With HSE06 hybrid DFT, we obtain for Ba<sub>2</sub>NiO<sub>6</sub>U (space group #225) a calculated E<sub>g</sub> of 3.36 eV.
Calculations on GeO<sub>8</sub>SiSr<sub>4</sub> (space group #22) with r2SCAN meta-GGA (remark: doubtful) yield a hole effective mass (harmonic mean over directions) of 2.330 m₀.
Calculations on a neutral missing Rh atom (v<sub>Rh</sub>) in MnNb<sub>6</sub>Rh (space group #200) (32-atom host supercell) with DFT-LDA yield a DOS within ~0.4 eV of E<sub>F</sub> of 1.093 states/eV per atom.
With DFT (PBEsol), we obtain for Au replacing Rh (Au<sub>Rh</sub>) (site 1 of 3) in Ge<sub>3</sub>La<sub>2</sub>Rh<sub>4</sub>Si (space group #115) (1 of 16 replaced) a DOS within ~0.4 eV of E<sub>F</sub> of 0.632 states/eV per atom.
Calculations on C replacing N (C<sub>N</sub>) (site 4 of 8) in N<sub>8</sub>Sc<sub>5</sub>Y<sub>3</sub> (space group #8) (1 of 16 replaced) with PET-MAD-S 1.6 (machine-learned potential) yield a substitution energy of 3.82 eV.
Calculations on Ag replacing Mg (Ag<sub>Mg</sub>) in In<sub>6</sub>MgZr (space group #123) (1 of 4 replaced) with DFT (PBEsol) yield a substitution energy of 0.61 eV.
Calculations on Ba<sub>2</sub>LaO<sub>6</sub>Ru (space group #225) with HSE06 hybrid DFT (remark: not the ground state; doubtful: it includes the strain energy of another functional's geometry) yield a formation energy from the elements of -2.46 eV/atom.
Calculations on Sc3Ir2Ni (space group P4/mmm) with DFT (PBEsol) yield a formation energy from the elements of -0.85 eV/atom.
With mBEEF, we obtain for a neutral Al-on-Ni antisite (Al<sub>Ni</sub>) (site 2 of 3) in AlGe<sub>3</sub>Ni<sub>4</sub>Sr<sub>2</sub> (space group #115) (30-atom host supercell) a DOS within ~0.4 eV of E<sub>F</sub> of 0.596 states/eV per atom.
With DFT-LDA, we obtain for the (0 1 0) surface of CdHgMgTe<sub>3</sub> (space group #8) (film thickness 9.2 Å) an ionization potential of 5.53 eV.
With optB88-vdW, we obtain for a neutral S vacancy (site 5 of 6) in Sn4S6SeTe (space group P3m1) (36-atom cell) a DOS within ~0.4 eV of E<sub>F</sub> of 0.162 states/eV per atom.
Calculations on Al<sub>3</sub>Au<sub>2</sub>CuHf<sub>3</sub> (space group #189) with HSE06 hybrid DFT (remark: doubtful: it includes the strain energy of another functional's geometry) yield a formation energy from the elements of -0.54 eV/atom.
With r2SCAN meta-GGA, we obtain for Al<sub>3</sub>CoRu<sub>2</sub> (space group #164) a volume per atom of 12.7 Å3/atom.
Calculations on a neutral missing P atom (v<sub>P</sub>) (site 2 of 8) in ordered Ga<sub>0.125</sub>Al<sub>0.875</sub>P (space group #156) (48-atom supercell, referenced to the pure elements) with r2SCAN meta-GGA yield an energy of formation of 4.59 eV.
With HSE06 hybrid DFT, we obtain for BiF<sub>6</sub>Rb (space group #148) an a-axis lattice constant of 7.922 Å and a lattice parameter c of 8.103 Å. Measurements on it find a = 7.71, c = 7.89 Å (powder).
Calculations on the (0 1 0) surface of CaO<sub>8</sub>Ti<sub>2</sub>W (space group #12) (film thickness 9.6 Å) with DFT (PBEsol) yield an E<sub>vac</sub> − E<sub>CBM</sub> of 5.18 eV.